First-principles data

We ran r²SCAN on a (023)-oriented surface of ordered W$_{0.25}$Mo$_{1.75}$N$_{3}$ (space group Cm) and found that its surface energy is 2.4 J/m2.
We ran r2SCAN+rVV10 on the (110) surface of H-LaBO3 (space group P21/m) and found that its ionization energy is 6.1 eV.
We ran r2SCAN+rVV10 on a (100)-oriented surface of aluminum antimonate (space group I4$_{1}$md) and found that its ionization energy is 8.0 eV.
We ran DD-RSH-CAM with spin-orbit coupling on Rb2MgCl4 (space group I4/mmm) and found that its computed band gap is 8.6 eV.
We ran GGA-PBEsol on PdPtSb2 (space group P-3m1) and found that its density is 11.10 g/cm³ and its states at Fermi level is 0.51 per eV per atom.
When Si: silicon with 1 B and 1 Sb added, and 4 Si removed, structure c60b60 is calculated with PBEsol, the energy from the start is -1.36 eV.
In experiments on As2CeCo2 (I4/mmm), the saturation moment per atom is 0.2 μB (single crystal, 2 K, magnetization against field). When As2CeCo2 (space group I4/mmm, no. 139) is calculated with r²SCAN (remark: the magnetic order is undecided), the largest atomic moment is 1.19 μB, the magnetisation is 0.20 T and the size of the spin polarisation at Fermi level is 33 %.
We ran r²SCAN on the (100) surface of Ba2NiP (space group Cmcm) (no spin) and found that its work function is 2.9 eV.
When a (0001)-oriented surface of LaAl$_{2}$Ge$_{2}$ (space group P$\bar{3}$m1) is calculated with r²SCAN, the work function is 4.3 eV.
When ThRuGa$_{2}$ (space group Cmcm) is calculated with r²SCAN, the net moment is 0.0 μB/atom.
We ran r2SCAN+rVV10 on iridium diboride (space group Pmmn) and found that its energy of formation is -0.1 eV/atom.
When a (10$\bar{1}$2)-oriented surface of LaAlSi$_{2}$ (space group P$\bar{3}$m1) is calculated with r²SCAN, the surface energy is 0.8 J/m2.
We ran r2SCAN (Freysoldt) on fourfold vacancy beside Ga and Mg in Y2O3 at Δμ(O) = −2 eV and found that its depth of the first electron is 1.45 eV and its correlation energy U is -0.554 eV.
When Cu2O, doped with 10^17 cm⁻³ Li, grown at 688 °C with anion share 1 is calculated with HSE06 defect energies with PBEsol corrections, the acceptor level is 0.145 eV.
When a (100)-oriented surface of langbeinite sulfate of potash magnesia is calculated with r²SCAN, the surface energy is 0.7 J/m2.
When a (111)-oriented surface of cubic Heusler LuPt$_{2}$In is calculated with r²SCAN, the surface energy is 1.3 J/m2.
When TiAl (L1_0, P4/mmm) is measured, the cohesive energy is 4.51 eV per atom. When TiAl (γ, L1_0, P4/mmm) is measured, the density is 3.837 g/cm³. We ran r²SCAN on L10 titanium aluminide and found that its density is 3.87 g/cm³, its energy above competing phases is -21 meV/atom, its cohesive energy is 4.58 eV/atom and its states at Fermi level is 0.78 per eV per atom.
We ran RPBE on the (0001) surface of NiInGe (space group R-3m) and found that its adsorption energy of CO by RPBE is -0.43 eV.
We ran HSE on Ca2AlTaO6 (space group R-3) and found that its computed least direct gap is 5.89 eV.
When SrYSi$_{4}$N$_{7}$ (space group P6$_{3}$mc) is calculated with a calculation of Ce³⁺'s light (PBEsol ΔSCF and a learned potential's force constants), the width of each of Ce³⁺'s two emission bands at 300 K is 393 meV.
When the (100) surface of Ba2IrPtGa2 (space group P21) is calculated with r2SCAN+rVV10, the surface energy is 0.9 J/m2.
When ordered CrAs$_{0.5}$P$_{0.5}$ (space group Pmma) is calculated with r²SCAN, the largest atomic moment is 2.66 μB, the magnetisation is 0.00 T, the size of the spin polarisation at Fermi level is 0.0 % and the lead of parallel spins over the best other order is -46 meV per magnetic atom.
We ran r²SCAN on Co2Si2Sm (space group I4/mmm, no. 139) and found that its density is 7.23 g/cm³, its energy above competing phases is -88 meV/atom and its states at Fermi level is 0.46 per eV per atom.
We ran HSE on GeSi9C10 (space group Cm) and found that its computed band gap is 3.1 eV.